Calculated properties

r2SCAN meta-GGA run on (11-1)-oriented Hg2OF2 surface (space group C2/m, monoclinic) (remark: a learned potential puts a cut that couldn't be used 0.08 J/m² lower) finished: CBM depth below vacuum (semi-local functional) = 5.50 eV, ionization energy (IE) calculated with a semilocal XC functional = 6.38 eV
r2SCAN meta-GGA run on KNa2P3O9 (space group P-1, triclinic) finished: magnetic moment per atom = 0.0 μ_B/atom
an estimate of Ce³⁺'s light (r2SCAN+U ΔSCF and a learned potential's force constants, scaled to measurement) run on Ba2ZnSi2O7 (space group C2/c, monoclinic) finished: estimated photon energy of 5d → 4f emission from trivalent cerium = 3.62 eV
r2SCAN meta-GGA run on (010)-oriented HoMgNi surface (space group Cmcm, orthorhombic), no spin finished: electron work function = 3.5 eV
HSE06 hybrid DFT run on Ca2Ti3O8 (space group C2/m), neutral O vacancy finished: vacancy-induced change in total magnetic moment = 0.00 Bohr magnetons
r2SCAN+rVV10 run on BaCuScS3 (space group Cmcm, orthorhombic) finished: crystallographic density Dx = 4.49 g/cc, energy relative to competing phases = -72 meV per atom, cohesive energy per atom = 5.21 eV atom⁻¹
HSE06 (on a learned potential's structures, which DFT didn't relax again where its forces were small, with any size correction from that potential's own relaxations, and in HSE06's lattice) run on Cu2MoO5 (space group C2/m, monoclinic) finished: Em(V_Cu) along the lowest-barrier path (HSE06) = 0.97 eV
r2SCAN meta-GGA run on Na2AuAs (space group Cmcm, orthorhombic) finished: V/N = 22 Å³ per atom
r2SCAN meta-GGA run on NdRh2Sn4 (space group Pnma, orthorhombic) finished: V/N = 21 Å³ per atom [measured: volume = 21.56 Å³/atom (diffraction)]
r2SCAN+rVV10 run on (111)-oriented beta-SnS surface finished: surface energy σ = 0.3 J m-2
HSEsol run on Ag4Cu4Al8OTe15 (space group P1, triclinic) finished: V/N = 28 Å³ per atom
r2SCAN meta-GGA run on HfNb2Mo (space group F-43m, cubic) finished: crystallographic density Dx = 10.58 g/cc, energy relative to competing phases = 117 meV per atom, cohesive energy per atom = 6.17 eV atom⁻¹, electronic density of states at the Fermi level N(EF) = 1.40 per eV per atom